Simulation summary

Compound & Symmetry & Case & Theory & Remark & Result & experiment \\
\hline
MnPtHf & #107 & - & r2SCAN & - & density of states within about 0.4 eV of the Fermi level 0.542 states/eV per atom; shear modulus (Hill average) 60.86 GPa; Young's modulus (Hill average) 160.2 GPa; highest zone-centre vibration of the computed cell 219.6 cm⁻¹; largest spin moment on one atom 3.860 μB; Poisson's ratio (Hill average) 0.316 & - \\
Hf4PbSe8Te2 & P3m1 & - & HSE06 & - & density of states within about 0.4 eV of the Fermi level 0.064 states/eV per atom & - \\
Ir$_{4}$Mg$_{2}$SrSi$_{4}$ & #121 & at 5 GPa & MS2 & - & density of states within about 0.4 eV of the Fermi level 0.375 states/eV per atom & - \\
Al$_{12}$PtCu & #148 & - & HSE06 & - & density of states within about 0.4 eV of the Fermi level 0.297 states/eV per atom & - \\
MgV2O4 & Fd-3m & on the lattice of MgCo2O4 & PBEsol & - & density of states within about 0.4 eV of the Fermi level 0.546 states/eV per atom; spin polarisation near the Fermi level 44.57 %; shear modulus (Hill average) 23.29 GPa; Young's modulus (Hill average) 67.73 GPa; elastic constant C11 258.1 GPa; elastic constant C12 241.6 GPa & - \\
Ga$_{6}$InN$_{4}$As$_{3}$ & #160 & -0.5% biaxial strain in the (0001) plane & optPBE-vdW & - & density of states within about 0.4 eV of the Fermi level 0.110 states/eV per atom & - \\
NiRu$_{2}$Hf$_{3}$ & #139 & I4/mmm order with 56% unlike pairs & r2SCAN & - & density of states within about 0.4 eV of the Fermi level 0.559 states/eV per atom; energy relative to the P4/mmm order 7.798 meV/atom & - \\
Ge2Si3C2 & R3m & at 3 GPa & r2SCAN & - & density of states within about 0.4 eV of the Fermi level 0.133 states/eV per atom & - \\
FeSc$_{3}$S$_{6}$ & #148 & no spin & PBEsol & - & density of states within about 0.4 eV of the Fermi level 0.688 states/eV per atom; energy relative to the ferromagnetic start 171.1 meV per Fe atom & - \\
Hg4Sn4S2Te5Se & P2/m & - & PBEsol & - & density of states within about 0.4 eV of the Fermi level 0.344 states/eV per atom & - \\
VTi$_{3}$C$_{2}$P$_{2}$ & #164 & +3.6% uniaxial strain along [0001] & r²SCAN+D3(BJ) & - & density of states within about 0.4 eV of the Fermi level 0.435 states/eV per atom; energy relative to the unstrained cell 14.54 meV/atom; uniaxial stress, positive in tension 10.50 GPa & - \\
PtCo$_{2}$PdGe$_{2}$ & #38 & - & vdW-DF2 & - & density of states within about 0.4 eV of the Fermi level 0.694 states/eV per atom; largest spin moment on one atom 1.131 μB & - \\
Ga$_{3}$Pt$_{5}$ & #55 & - & PBEsol & - & density of states within about 0.4 eV of the Fermi level 0.300 states/eV per atom; shear modulus (Hill average) 54.41 GPa; Young's modulus (Hill average) 150.5 GPa; Poisson's ratio (Hill average) 0.383; longitudinal speed of sound in a polycrystal 4.137 km/s; transverse speed of sound in a polycrystal 1.802 km/s & - \\
Co$_{2}$W$_{5}$CrMo$_{4}$ & #12 & on the lattice of Mo4Mn5CrCo2 & mBEEF & - & density of states within about 0.4 eV of the Fermi level 0.845 states/eV per atom & - \\
Bi$_{4}$InAlSe$_{8}$ & #10 & -1% uniaxial strain along [100] & r²SCAN-L & - & density of states within about 0.4 eV of the Fermi level 0.374 states/eV per atom & - \\
C$_{4}$N$_{5}$Te$_{3}$ & #2 & at 4.5 GPa & optB88-vdW & - & density of states within about 0.4 eV of the Fermi level 0.204 states/eV per atom & - \\
Mo$_{3}$Sb$_{7}$ & #229 & - & r2SCAN & - & density of states within about 0.4 eV of the Fermi level 0.816 states/eV per atom & - \\
C6H12AgN2O8 & P-1 & -2.4% biaxial strain in the (001) plane & r²SCAN+D3(BJ) & - & density of states within about 0.4 eV of the Fermi level 0.097 states/eV per atom; energy relative to the unstrained cell 1.002 meV/atom; mean in-plane stress, positive in tension -0.753 GPa & - \\
C14 Co$_{2}$Ta & #194 & +1% biaxial strain in the (0001) plane & mBEEF & - & density of states within about 0.4 eV of the Fermi level 1.299 states/eV per atom & - \\
Nb$_{3}$Se$_{4}$ & #176 & - & r2SCAN & - & density of states within about 0.4 eV of the Fermi level 0.427 states/eV per atom; shear modulus (Hill average) 47.01 GPa; Young's modulus (Hill average) 117.3 GPa; elastic constant C11 114.0 GPa; elastic constant C12 37.91 GPa; elastic constant C13 62.21 GPa & - \\
Sr3Sc2HfO9 & P-3m1 & - & rMS-RPBEl & - & density of states within about 0.4 eV of the Fermi level 0.708 states/eV per atom & - \\
Sb$_{3}$AsS$_{3}$ & #166 & - & SCAN+rVV10 & - & density of states within about 0.4 eV of the Fermi level 0.094 states/eV per atom & - \\
Mo2WVSe5Te3 & Pm & at 6 GPa & r²SCAN+rVV10 & doubtful: the average over energy may be far from the value at the Fermi level itself, and can even change the other way & density of states within about 0.4 eV of the Fermi level 0.316 states/eV per atom & - \\
Au$_{4}$V & #12 & - & HSE06 & - & density of states within about 0.4 eV of the Fermi level 0.229 states/eV per atom; largest spin moment on one atom 2.564 μB & Au4V (I4/m): ordered moment 1 μB (for V, pulsed-field magnetization) \\
Nb$_{5}$Si$_{3}$ & #140 & at 4 GPa & HSE06 & - & density of states within about 0.4 eV of the Fermi level 0.321 states/eV per atom & - \\
In$_{8}$Ge$_{3}$ & #12 & - & PBEsol & doubtful & density of states within about 0.4 eV of the Fermi level 0.427 states/eV per atom & - \\
V$_{4}$Hf$_{3}$N$_{7}$ & #12 & - & r2SCAN & - & density of states within about 0.4 eV of the Fermi level 0.289 states/eV per atom & - \\
FeCo2B & Pnma & - & r2SCAN & - & density of states within about 0.4 eV of the Fermi level 0.686 states/eV per atom; spin polarisation near the Fermi level -59.86 %; largest spin moment on one atom 2.747 μB & - \\
CoIrZr$_{2}$ & #166 & - & PBEsol & - & density of states within about 0.4 eV of the Fermi level 0.755 states/eV per atom; shear modulus (Hill average) 47.86 GPa; Young's modulus (Hill average) 132.0 GPa; elastic constant C11 251.4 GPa; elastic constant C12 151.0 GPa; elastic constant C13 143.5 GPa & - \\
InNiF6 & R-3 & spins alternating (10-11) planes & PBEsol & - & density of states within about 0.4 eV of the Fermi level 0.350 states/eV per atom; largest spin moment on one atom 0.793 μB; energy relative to the ferromagnetic start 22.00 meV per Ni atom & - \\
C$_{9}$H$_{7}$Sb$_{3}$ & #2 & - & HSE06+D3(BJ) & - & density of states within about 0.4 eV of the Fermi level 0.064 states/eV per atom & - \\
Pd$_{3}$Te$_{8}$ & #148 & +0.8% uniaxial strain along [0001] & mTASK & - & density of states within about 0.4 eV of the Fermi level 0.468 states/eV per atom & - \\